DFT results

Cu2AuBr3 (P3m1, #156), same cell size and shape as AuCu2Cl3 / PBE / theoretical minimum vertical band gap: 0.189 eV
Sc2InGaO6 (R3) / MACE-MPA-0+D3(BJ) (machine-learned potential) / C44: 71.21 GPa / Hill-averaged Poisson ratio: 0.310 / longitudinal wave speed c_L in a polycrystal: 7.080 km s⁻¹ / polycrystalline shear wave velocity: 3.714 km s⁻¹ / θ_D from the mean sound velocity: 547.3 K
MoWSTe3 (Pmc21, #26), +2% equibiaxial strain in (001) / rev-vdW-DF2 / mean atomic volume: 24.5 Å3/atom
NaRbH2O2 (Pm, #6) / MACE-MPA-0 (machine-learned potential) / lowest optical phonon frequency at Γ (imaginary shown as negative): 59.16 cm⁻¹
HgMg3S2Se2 (Cm, #8), same cell size and shape as Cd3HgS2Se2 / PBE / theoretical VBM–CBM gap: 1.05 eV
HfPbSe2Te2, sheet / LDA (remark: doubtful) / vacuum work function: 5.13 eV
Al2ScLaO6 (R32, #155) / MACE-MPA-0 (machine-learned potential) / mean atomic volume: 10.5 Å3/atom
SnSi5C6 (P3m1, #156), uniaxial ε_[11-20] = +3%, ε_⊥ = 0 / HSE06@PBE / theoretical VBM–CBM gap: 1.41 eV
Ni3B (R-3c, #167) / SevenNet-0 (machine-learned potential) / bulk modulus K: 184 GPa
SnWS2Se2 (P2/m), at 4 GPa / rev-vdW-DF2 / first-shell S bond distance (max.): 2.661 Å / ΔV/V_0: -8.231 %
D03-ordered AlFe3 / r2SCAN / lowest optical phonon frequency at Γ (imaginary shown as negative): 180.2 cm⁻¹
Sn2CuNi (Pmma, #51) / PBEsol / E_f: -0.20 eV atom⁻¹
Sn2Ni3Au2 (Cm, #8), uniaxial strain ∥ [010]: -0.8% / r2SCAN / mean density of states in a window of roughly ±0.2 eV centred on E_F: 0.618 states/eV per atom
NiCo2FeB2 (Fmm2, #42), (100) biaxial strain, ε_∥ = -3%, ε_⊥ = 0 / WC / mean density of states in a window of roughly ±0.2 eV centred on E_F: 0.921 states/eV per atom / DOS spin polarization near E_F: -46.52 % / maximum local spin moment: 1.780 μB
InScY2N4 (P2/m, #10) / GW (G₀W₀@PBEsol) / theoretical minimum vertical band gap: 1.534 eV
MoSe2, atomically thin sheet, uniaxial strain ε_yy = +0.5%, y in-plane and ⊥ shortest lattice vector / WC / theoretical VBM–CBM gap: 1.57 eV
Ag5Ir5YNa (Cmm2, #35), P = 12 GPa / PBE / mean density of states in a window of roughly ±0.4 eV centred on E_F: 0.607 states/eV per atom
SnSi2CGe2 (P3m1, #156) / LDA (remark: doubtful: the cell's symmetry or starting geometry may have kept it from a lower structure) / mean density of states in a window of roughly ±0.2 eV centred on E_F: 0.281 states/eV per atom
Al3Ga2In3P8 (Cm, #8) / r2SCAN / unit-cell parameter a: 26.06 Å / lattice parameter b: 3.974 Å / c: 6.899 Å / ρ: 3.792 g/cc / average nearest-neighbour interatomic distance: 2.393 Å / lattice parameter β (conventional cell): 95.03 °
TiAg2BaSe4 (I222, #23), +1% equibiaxial strain in (001) / PBEsol / unit-cell parameter a: 6.680 Å / lattice parameter b: 7.563 Å / c: 8.307 Å / ρ: 5.673 g/cc / average nearest-neighbour interatomic distance: 2.558 Å / shortest Se nearest-neighbour distance: 2.403 Å
KSbSe2 (P2/c), -1.5% biaxial strain in the (100) plane / PBE (remark: without LO-TO splitting) / highest phonon wavenumber at q = 0 (without LO–TO splitting): 212 cm⁻¹
NbTaLiRbO6 (R3, #146), same cell size and shape as KLiTaNbO6 / revTPSS / theoretical minimum vertical band gap: 2.722 eV
Cu6SbAsSe8 (Amm2), +1.5% biaxial strain in the (001) plane / r2SCAN+D4 / mean density of states in a window of roughly ±0.4 eV centred on E_F: 0.348 states/eV per atom
VTl3Se4 (I-43m, #217) / r2SCANh / theoretical VBM–CBM gap: 2.25 eV
Ga2YN3 (Cm, #8), P = 7.5 GPa / PET-OMAD-S (machine-learned potential) / mean atomic volume: 12.7 Å3/atom
antiperovskite InLa3N, -3% equibiaxial strain in (001) / r2SCAN / mean atomic volume: 26.0 Å3/atom; vs observed: unstrained InLa3N (Pm-3m): volume = 26.96 Å³/atom (diffraction)
TiPbTe3, atomically thin sheet / rev-vdW-DF2 / vacuum work function: 5.08 eV
NbVN2 (P3m1), -0.5% biaxial strain in the (0001) plane / PBE / lattice strain Δd/d_0 of the (0001) planes: 0.211 %
In2Al4NSb5 (P3m1) / PBEsol / unit-cell parameter a: 4.268 Å / c: 21.00 Å / ρ: 4.813 g/cc / average nearest-neighbour interatomic distance: 2.516 Å / shortest Al nearest-neighbour distance: 1.849 Å / first-shell Al bond distance (max.): 2.679 Å
Nb3ZrO8 (C222, #21) / PBEsol / E_f: -2.78 eV atom⁻¹
ZrS2, atomically thin sheet, ε = +1.5% along the shortest lattice translation, zero transverse strain / WC / E_strained − E_unstrained: 1.703 meV/atom / in-plane uniaxial stress (+ tensile, − compressive): 1.136 N/m
SrCaPt3O8 (R3m) / MACE-MPA-0 (machine-learned potential) (remark: without LO-TO splitting) / highest phonon wavenumber at q = 0 (without LO–TO splitting): 560 cm⁻¹